First-principles data

[r2SCAN] Ca₂Mg₆Zn (space group C2/m): volume = 25.5 Å³/atom
[r2SCAN+U+rVV10] NaMnBr₃ (space group Ama2): volume = 31.7 Å³/atom
[r2SCAN] BaSnF4 (space group Amm2): volume = 19.1 Å³/atom
[r2SCAN+U+rVV10] Ti₂I₃Br₃ (space group Pm): volume = 33.3 Å³/atom
[r2SCAN+rVV10] Cs₃TlHg₂Br₈ (space group P-3m1): volume = 40.2 Å³/atom
[r2SCAN] W₂CoRh (space group P4/mmm): volume = 13.9 Å³/atom
[r2SCAN+U] Cr₃O₈ (space group Pnnm): volume = 13.9 Å³/atom
[r2SCAN] Sr₂PaN₃ (space group Fddd): volume = 17.3 Å³/atom
[r2SCAN+U+rVV10] MnOCl (space group P2₁/m): volume = 16.6 Å³/atom
[r2SCAN] Ni₂Pd₅Al (space group Pbam): volume = 13.8 Å³/atom
[r2SCAN] La4Co2Cu (space group Cmcm): volume = 26.3 Å³/atom
[r2SCAN] RbTiF₅ (space group Imma): volume = 17.4 Å³/atom
[r2SCAN] Ba₃InGe (space group Fmmm): volume = 39.3 Å³/atom
[r2SCAN+rVV10] C₃₄H₂₆ (space group P-1): volume = 9.3 Å³/atom; vs expt.: volume 10.18 Å³/atom (293 K, diffraction)
[r2SCAN+rVV10] Ho4OsBr4 (space group C2/c): volume = 27.6 Å³/atom
[r2SCAN] ScMgPd (space group Cmcm): volume = 19.0 Å³/atom